Within AM05, Mn2AlSi (I4/mmm) (remark: doubtful: it includes the strain energy of another functional's geometry) is found to have an E_form of -0.3 eV per atom. Within WC, a (010)-oriented surface of Ag₂HgSiS₃Se (Cm) (3.9 Å thick) is found to have an ionization energy of 5.3 eV. A (101)-oriented surface of ZrTa₂Fe₃ (P4/mmm) (11.6 Å thick) was studied in PBEsol, where its magnetic moment per atom equals 0.2 μB/atom. The (10-10) surface of La2Pd4InAl (P-3m1) (11.7 Å film) was studied in MS1 (remark: doubtful), where its electronic density of states near the Fermi level (within about 0.2 eV) equals 0.563 states/eV per atom. Within r2SCAN, a (001)-oriented surface of wolframite-type GaTaO₄ (P2/c) (12.4 Å thick) is found to have an electron affinity of 3.7 eV. Within PBE0, β-Si₃N₄ (P6₃/m) is found to have a calculated max. energy gap near E_F of 6.657 eV and a calculated E_gap (HOMO-LUMO) of 6.657 eV. As measured, Si3N4 (amorphous) has a band gap of 5.0 eV (stoichiometric). Within PBEsol, YNiGa₂ (Cmcm) is found to have a Debye temperature Θ_D from the average sound velocity of 357.8 K. Co₈Pt₃ (C2/m) was studied in r2SCAN+rVV10, where its magnetic moment per atom equals 1.5 μB/atom. A silicon substitutional on aluminum (SiAl) (site 4 of 4) in GaAl₇As₈ (Amm2) (1/21 substitution) was studied in r2SCAN (remark: doubtful), where its ΔE_sub equals 2.2 eV. Within HSE06+D3(BJ), a 2D sheet of WMo₂S₆ (Cm) (4-layer-thick film) is found to have a calculated bandgap of 1.4 eV. Within BLYP, a neutral cadmium vacancy defect (VCd) (site 3 of 3) in Pb₄Cd₃SnSe₈ (Pm) (relative to the pure elements, supercell of 32 atoms) (remark: doubtful: it includes the strain energy of another functional's geometry) is found to have a formation enthalpy of 1.2 eV. hexagonal CsVCl3 (P63/mmc) was studied in r2SCAN+rVV10 (remark: not the ground state), where its maximum local spin moment equals 2.619 μB. Experimentally, it has an ordered moment of 1.97 μB (for V, neutron diffraction). The (11-20) surface of Ga4AlN2As3 (R3m) (3.7 Å film) was studied in PBEsol, where its surface energy γ equals 0.2 J m⁻². Within HSE06, a (112̄0)-oriented surface of PbTe (P6₃/mmc) (9.0 Å thick) is found to have an ionization energy of 4.8 eV. In the lab, PbTe (Fm-3m) shows an ionisation energy of 5 eV (photoemission threshold). A (100)-oriented surface of W₃CrB₄ (Imm2) (4.6 Å thick) was studied in r2SCAN, where its electronic density of states near the Fermi level (within about 0.2 eV) equals 0.539 states/eV per atom, its DOS spin polarization near E_F equals -1.12 % and its maximum local spin moment equals 2.852 μB. Within HSEsol, Pt₂AgB (P2₁/m) is found to have a calculated bandgap of 0.0 eV. A 2D sheet of ZnTeMoO₆ (P2₁2₁2) (1 layer thick) was studied in TM, where its ionization energy equals 7.8 eV. Within r2SCAN+SOC, Sc₂HfIr₂ (P3̄m1) is found to have an electronic density of states near the Fermi level (within about 0.2 eV) of 0.568 states/eV per atom. Ti₃Mo₅ (C2/m) was studied in SevenNet-l3i5 (machine-learned potential), where its K_0 equals 198 GPa. A 2D sheet of TiSTe (R3̄m) (3-layer-thick film) was studied in HSE06+D3(BJ) (remark: doubtful), where its work function φ equals 4.6 eV. Within HSE06, a silver substitutional on ruthenium (AgRu) in Ru₂Ni₃PtAl₆ (P4/mmm) (1/8 substitution) is found to have an electronic density of states near the Fermi level (within about 0.4 eV) of 0.248 states/eV per atom. A lithium substitutional on copper (LiCu) in Ca₂CuO₃ (Immm) (1/5 substitution) was studied in MACE-MPA-0 (machine-learned potential), where its ΔE_sub equals -1.7 eV. Within r2SCAN+D3(BJ), a tin substitutional on gallium (SnGa) in AgGaP₂Se₆ (P3̄1c) (1/4 substitution) is found to have a ΔE_sub of 0.7 eV. A 2D sheet of W₃Mo₂S₅Se₅ (Cm) (1 layer thick) was studied in r2SCAN+D3(BJ) (remark: doubtful), where its ionization energy equals 5.6 eV. Within SevenNet-0 (machine-learned potential), Al₅N₂AsSb₂ (Imm2) is found to have a Debye temperature Θ_D from the average sound velocity of 267.6 K. Ti substituting for Ta (site 1 of 2) in Ta2MoAlN2 (P21/m) (1 in 8) was studied in HSE06, where its ΔE_sub equals -1.4 eV. A (100)-oriented surface of Ti₂VO₆ (Pnnm) (9.3 Å thick) was studied in r2SCAN, where its electron affinity equals 5.0 eV. A neutral H interstitial in CsCl2 (I4/mmm) (30-atom cell) was studied in r2SCAN+D4, where its net magnetic moment of the simulation cell (spin only) equals 1 μB and its maximum local spin moment equals 0.891 μB. Within r2SCAN-L, Nb₂V₃Tl (Amm2) is found to have an electronic density of states near the Fermi level (within about 0.4 eV) of 0.939 states/eV per atom. Within BEEF-vdW, AlIn₂N₂Sb (Cm) is found to have an electronic density of states near the Fermi level (within about 0.4 eV) of 0.171 states/eV per atom. Within HSE06, PdNi₃ (R3̄m) is found to have an electronic density of states near the Fermi level (within about 0.2 eV) of 0.342 states/eV per atom and a DOS spin polarization near E_F of -28.79 %. VMo₄Si₃ (I4/mcm) was studied in LDA (remark: doubtful: it includes the strain energy of another functional's geometry), where its E_form equals -0.5 eV per atom.